Simulation summary

| formula | symmetry | system | method | remark | result | lab value |
|---|---|---|---|---|---|---|
| HgZnS2 | I-42d | - | GGA-PBEsol | - | formation energy -0.51 eV per atom | - |
| InZn | Fd-3m, #227 | - | LDA | doubtful | mean Fermi velocity 13.34 10⁵ m/s | - |
| Nb2WMoC4 | Cm | - | r²SCAN+SOC | - | formation energy -0.22 eV per atom | - |
| Pb2ZnSn3Se6 | C2/m, #12 | keeping the Pb2CdSn3Se6 lattice | HSE06 | - | calculated smallest direct gap 0.951 eV | - |
| CaMg3O2S2 | C2, #5 | - | GGA-PBEsol | - | formation energy -2.08 eV per atom | - |
| In2GaAlAs3P | Cm, #8 | +1% biaxial strain parallel to (001) | HSE06 | - | calculated band gap 1.23 eV | - |
| D019 Fe3Ga | P6_3/mmc, #194 | [0001] axis strained uniaxially by +0.8% | PET-OMat-S (machine-learned potential) | - | volume 12.2 Å³ per atom | unstrained Fe3Ga (Pm-3m): volume = 12.67 Å³/atom (diffraction) |
| Al4NP3 | Amm2, #38 | - | r²SCAN | - | longest distance from Al to its first shell of neighbours 2.279 Å | - |
| Mg6In2C | P4/mmm, #123 | - | MACE-MPA-0 (machine-learned potential) | without LO-TO splitting | highest zone-center phonon frequency 440 cm⁻¹ | - |
| Ge7Si3C4 | R3m, #160 | - | r²SCAN | - | volume 15.7 Å³ per atom | - |
| Sr2ScTaO6 | R-3, #148 | - | GGA-PBEsol | - | lowest optical phonon at the zone centre (negative if imaginary) -37.26 cm⁻¹; mean electronic relative permittivity 4.723; long-wavelength refractive index (mean over directions) 2.173; birefringence (extraordinary less ordinary index) -0.022 | - |
| Sc2Ni2Sn | Cmmm, #65 | - | r²SCAN | - | density of states within about 0.2 eV of the Fermi level 0.610 states/eV per atom | - |
| Ba2TiTaO6 | P4/mmm | - | r²SCAN | - | resistivity from phonons at 300 K (in the basal plane) 18.89 μΩ cm; resistivity from phonons at 300 K (along c) 21.37 μΩ cm; electron-phonon coupling constant λ 0.196; electrons' mean free path at 300 K 11.21 nm | - |
| MnNi2AuN | P4/mmm, #123 | - | MACE-MPA-0 (machine-learned potential) | - | volume 11.8 Å³ per atom | - |
| ScTa2Ru3 | P4/mmm, #123 | keeping the LaTa2Ru3 lattice | r²SCAN | - | mean distance to the nearest neighbour 2.769 Å; mean distance from the Sc site to its 12 nearest neighbours 3.146 Å | - |
| IrNi5 | Cmmm | -1.5% biaxial strain in the (010) plane | GGA-PBEsol | - | net magnetic moment 0.52 μB per atom | - |
| InGaB2N4 | Amm2, #38 | - | LDA | - | volume 9.0 Å³ per atom | - |
| Ca3MgO4 | Cmmm, #65 | [001] axis strained uniaxially by -0.8% | BEEF-vdW | - | calculated smallest direct gap 4.096 eV | - |
| MgHg3S2Te2 | Amm2, #38 | - | r²SCANh | - | calculated smallest direct gap 0.582 eV | - |
| KLiCdO2 | P3m1 | - | GGA-PBEsol | without LO-TO splitting | highest zone-center phonon frequency 498 cm⁻¹ | - |
| Ti2V2C3 | I4/mmm, #139 | - | PET-OMat-S (machine-learned potential) | - | elastic constant C44 122.3 GPa; Poisson's ratio (Hill average) 0.248; longitudinal speed of sound in a polycrystal 9.042 km/s; transverse speed of sound in a polycrystal 5.234 km/s; elastic Debye temperature 782.6 K | - |
| SrRu2GeAs | I4mm, #107 | (001)-plane biaxial strain: +3%, cell clamped out of plane | r²SCAN | - | density of states within about 0.2 eV of the Fermi level 0.476 states/eV per atom; energy relative to the unstrained cell 28.18 meV/atom; mean in-plane stress, positive in tension 7.434 GPa | - |
| HfSnSe4 | C2/m, #12 | - | r²SCAN | - | density of states within about 0.2 eV of the Fermi level 0.157 states/eV per atom | - |
| CsRb2KH4 | P4/mmm, #123 | -4.5% biaxial strain parallel to (001) | GGA-PBEsol | - | energy relative to the unstrained cell 12.23 meV/atom; mean in-plane stress, positive in tension -1.830 GPa | - |